Simulation summary

Crystal, Space group, measured, Theory, Remark, Cell volume per atom [A^3/atom]
BaAg3In, I4mm, -, r²SCAN, -, 26
CeSi2, I41/amd, -, GGA-PBEsol, -, 19
Ir3Ga2Al, P4/mmm, -, r²SCAN, -, 14
NaO, No. 187, NaO (P-62m): volume = 12.40 Å³/atom (diffraction), r²SCAN, -, 12
Nb6MoCr, No. 139, -, SevenNet-0 (machine-learned potential), -, 17
LiAs, No. 14, volume = 18.01 Å³/atom (diffraction), DFT-LDA, -, 17
Hf2Nb2CN3, No. 10, -, GGA-PBEsol, -, 11
LiNaPb2Cl6, R3, -, HSE, -, 27
Ta10Nb2Ru3, No. 8, -, r²SCAN, -, 17
ordered Sr2Au3Al0.5Ga0.5, No. 42, -, r2SCAN+SOC, -, 25
ScAgSnS4, No. 74, -, TPSSh, -, 22
CaIrO3, No. 63, volume = 11.34 Å³/atom (diffraction), MACE-MPA-0 (machine-learned potential), -, 12
ordered Sr0.25Ca0.75Se, No. 221, -, r²SCAN, -, 28
ZrSi2, No. 11, ZrSi2 (Cmcm): volume = 16.71 Å³/atom (diffraction), SevenNet-l3i5 (machine-learned potential), -, 17
RuZn4, No. 87, -, MACE-MPA-0 (machine-learned potential), -, 14
CuNiZn2Ge, No. 10, -, HSEsol, -, 14
Sc3Ru2Co, No. 123, -, r²SCAN, -, 16
Ag2Al, No. 129, -, GGA-PBEsol, -, 16
Fe2PdMn6, No. 12, -, GGA-PBEsol, not the ground state; doubtful, 11
ordered ScAs0.375P0.125Sb0.5, No. 139, -, r²SCAN, -, 23
Ta2O5, No. 12, Ta2O5 (Pmmm): volume = 12.73 Å³/atom (diffraction), GGA-PBEsol, -, 18
ZrCuSn, No. 186, -, r²SCAN, -, 19
Y4PdCu2Zn, No. 166, -, r²SCAN, -, 21
AsSeBr, No. 11, -, r2SCAN+D3(BJ), -, 27
ordered InP0.4As0.2Sb0.4, No. 44, -, PET-OMat-S (machine-learned potential), -, 31
TiSnS2Se2, C2/m, -, r2SCAN+D3(BJ), -, 23
ordered Cd0.75Hg0.25S, No. 38, -, HSE12, -, 26
W2ZrMoS8, No. 25, -, r2SCAN+rVV10, -, 19
LaMnTiGe2, No. 119, -, GGA-PBEsol, -, 19
Ti5Cu3, Im-3m, -, r²SCAN, -, 15
Zr2Co2Al, No. 127, -, r²SCAN, -, 16
Hf2Au2In, No. 136, -, GGA-PBEsol, -, 19